Computed values

| Formula | Space group | Case | Theory | Result | experiment |
|---|---|---|---|---|---|
| tantalum monoboride | #63 | - | MS-B86bl | volume per atom 11.2 Å³/atom | volume 11.21 Å³/atom (diffraction) |
| CaRu2Zn2B | P4/mmm | - | PET-OMat-S (machine-learned potential) | K_0 111 GPa | - |
| CdZn5S3Se3 | P3m1 | - | PBEsol+D3 | theoretical E_g^dir 1.406 eV | - |
| NbNi6Ga | P-6m2 | - | LDA | theoretical E_g 0.00 eV | - |
| calcium telluride | #194 | +1.5% uniaxial strain along [1-100] | GGA-PBEsol | volume per atom 31.8 Å³/atom | unstrained CaTe (Fm-3m): volume 31.93 Å³/atom (diffraction) |
| TiZrHfTe3S3 | #1 | - | r²SCAN+rVV10 | electronic density of states near the Fermi level (within about 0.4 eV) 0.202 states/eV per atom | - |
| Cd3ZnSe3Te | Pm | - | Stillinger-Weber (force field) | volume per atom 27.9 Å³/atom | - |
| Cr4MnMgSe8 | #216 | - | GGA-PBEsol | largest single-site spin moment (m_max) 4.121 μB; direction-averaged hole mass m_h (harmonic mean) 2.611 m₀ | - |